DFT results

We ran r2SCAN on Eu4MgIn3 [R-3m] and found that its S-wave velocity of the polycrystalline material is 1.696 km/s and its elastic-constant Debye temperature TD is 178.8 K.
We ran MACE-MPA-0 (machine-learned potential) on magnesium metatitanate [R32] (R32 ordering, 75% unlike pairs) and found that its configurational energy relative to the ordered R-3 structure containing 25% unlike pairs is 48.41 meV/atom.
When In8P3Sb5 [Cm] (Cm ordering, 29% unlike pairs) is calculated with PET-OMat-S (machine-learned potential), the mean atomic volume is 32.5 Å³ per atom.
When Ni3Pd2Cu [P-3m1] (3 GPa) is calculated with r2SCAN+SOC, the density of states within about 0.2 eV of the Fermi energy is 0.727 states/eV per atom, the maximum atom-resolved spin moment is 0.973 Bohr magnetons and the max. abs. orbital moment on a single atom is 0.063 Bohr magnetons.
When Ti2Ge [I4/mcm] is calculated with HSE12, the C33 is 314.8 GPa, the C44 is 45.42 GPa, the ν (Hill average) is 0.295, the isotropic aggregate VP is 6.509 km/s, the S-wave velocity of the polycrystalline material is 3.510 km/s and the elastic-constant Debye temperature TD is 464.2 K.
When Ta5Mn4Ni [P4/mmm] (+2% biaxial strain in the (001) plane) is calculated with r2SCAN+SOC, the density of states within about 0.2 eV of the Fermi energy is 0.585 states/eV per atom.
We ran GAM on copper zinc tin sulfide [Pmn21] and found that its median energy of optical transitions is 4.661 eV.
When Mg2GdCu [I4/mmm] (on the lattice of Mg2GdAg) is calculated with HSE12s, the density of states within about 0.4 eV of the Fermi energy is 0.500 states/eV per atom and the maximum atom-resolved spin moment is 7.444 Bohr magnetons.
When InGeP [P3m1] (+1.5% biaxial strain in (0001), no Poisson relaxation) is calculated with PBEsol+D3(BJ), the E_strain is 5.278 meV/atom and the average of the two in-plane principal stresses (tension taken as positive) is 2.329 GPa.
When C14H14Cl2N2O4Pt [C2/c] (6 GPa) is calculated with DD-r2SCANH, the calculated lowest direct band-gap energy E_dir is 4.611 eV.
We ran MACE-MPA-0 (machine-learned potential) on Zr2VNiGe2 [P-4m2] and found that its mean atomic volume is 16.7 Å³ per atom.
We ran vdW-DF2 on Ge3PbC6 [R3m] and found that its density of states within about 0.2 eV of the Fermi energy is 0.124 states/eV per atom.
We ran r2SCAN+rVV10 on SnPb7Se4Te4 [Pm] and found that its mean atomic volume is 31.4 Å³ per atom.
When MnFe [Cmmm] (+1.2% (010) biaxial strain) is calculated with PET-OMat-S (machine-learned potential), the mean atomic volume is 11.3 Å³ per atom.
When Ba4RhAg3 [R-3m] is calculated with HSE06, the calculated band gap is 0.00 eV.
When a nanosheet of cadmium(II) bromide is calculated with PBEsol, the mean in-plane stiffness (2D Young's modulus) is 25.60 N/m.
When MgZn2O3 [P3m1] (+2.4% uniaxial strain along [11-20]) is calculated with HSE06, the calculated lowest direct band-gap energy E_dir is 2.764 eV. In experiments on MgZn2O3 (alloy, P63mc), the band gap is 3.99 eV (film, optical transmission).
When TlSr2BiO5 [Immm] is calculated with LMBJ, the conduction-band effective mass is 1.54 m_0.
We ran rVV10 on IrC4N2H4Br2 [Cmmm] and found that its compression modulus is 36 GPa.
When KGaPbS4 [I-4] is calculated with PBEsol (remark: without LO-TO splitting), the ω_max(Γ) is 359 cm-1.
We ran PBEsol on NaInS2 [I-42d] and found that its mean atomic volume is 26.1 Å³ per atom. When NaInS2 (R-3m) is measured, the volume is 20.76 Å³/atom (diffraction).
We ran HSE06 on Ni2ZrSnO6 [R3] (ferromagnetic) and found that its maximum atom-resolved spin moment is 1.722 Bohr magnetons.
We ran PBEsol on Ba2PtNiSb2 [P-6m2] and found that its density of states within about 0.2 eV of the Fermi energy is 0.925 states/eV per atom, its near-EF spin polarization is -10.74 %, its modulus of rigidity (Hill average) is 24.36 GPa, its VRH-averaged elastic modulus E is 64.50 GPa, its C11 is 114.6 GPa and its C12 is 74.44 GPa.
We ran LDA on Ga2SeS [P21/m] and found that its conduction-band effective mass is 0.14 m_0.